DFT results

## δ-Ni2Al3
r2SCAN results
density: 4.874 g/cm³
mean nearest-neighbour (NN) spacing: 2.422 Å
a-axis lattice constant: 3.999 Å
lattice constant c: 4.879 Å
⟨d⟩ from the Ni site to its 11 NNs: 2.529 Å
lab value: density 4.9 g/cm³, a = 4.036, c = 4.9 Å

## hexagonal LaSi2 (lanthanum disilicide) [P63mc]
r2SCAN results
density: 4.651 g/cm³
mean nearest-neighbour (NN) spacing: 2.599 Å
a-axis lattice constant: 3.991 Å
lattice constant c: 10.10 Å
⟨d⟩ from the La site to its 16 NNs: 3.547 Å
lab value: LaSi2 (tetragonal, ThSi2 type, I41/amd): density 5 g/cm³

## cubic V2MoRe [F-43m]
r2SCAN results
density: 11.28 g/cm³
mean nearest-neighbour (NN) spacing: 2.638 Å
a-axis lattice constant: 6.093 Å
⟨d⟩ from the Re site to its 8 NNs: 2.638 Å

## monoclinic Ag4SiGeTe6 [Cm]
r2SCAN results
density: 5.799 g/cm³
mean nearest-neighbour (NN) spacing: 2.625 Å
a-axis lattice constant: 7.777 Å
unit-cell parameter b: 13.16 Å
lattice constant c: 7.778 Å
β angle of the conventional unit cell: 111.0 °